Calculated properties

With GGA-PBEsol, we obtain for NiFeBAs [Pm] (pressurized to 6 GPa) a volume of 11 Å³ per atom.

With MACE-MPA-0 (machine-learned potential), we obtain for CaMgS2 [R-3m] (on the lattice of SrMgS2) (remark: without LO-TO splitting) a top optical phonon of 282 cm⁻¹.

Calculations on ordered Hf0.5Ti0.5GeO4 [C2/m] (under biaxial strain of +2% in the (010) plane, other dimensions fixed) with HSE yield a calculated band gap of 3.0 eV.

With PET-OMat-S (machine-learned potential), we obtain for B4P2AsSb [R3m] a lowest optical phonon at the zone centre (negative if imaginary) of 94.37 cm⁻¹.

Calculations on 6H-SiC (initial structure: P63mc, variant 2) with Vashishta (force field) yield a volume of 10 Å³ per atom. Experiment gives it a volume of 10.36 Å³/atom (6-layer polytype, diffraction).

With GGA-PBEsol, we obtain for LuYSi2O7 [C2] (uniaxial [010] strain of +1.5%) a lattice constant a of 6.763 Å, a lattice constant b of 8.984 Å, a lattice constant c of 4.700 Å, a density of 5.142 g/cm³, a mean distance to the nearest neighbour of 1.742 Å and a shortest distance from Y to its first shell of neighbours of 2.229 Å.

Calculations on an atomically thin sheet of MoS2 (+0.8% in-plane uniaxial strain perpendicular to the shortest lattice vector) with non-SCC DFTB+LJ (tight binding) (remark: without LO-TO splitting) yield a top optical phonon of 725 cm⁻¹.

Calculations on AlScLa2O6 [R-3] ((0001) in-plane biaxial strain of +1.6%) with BLYP yield a hole mass (harmonic mean over directions) of 1.026 m_e.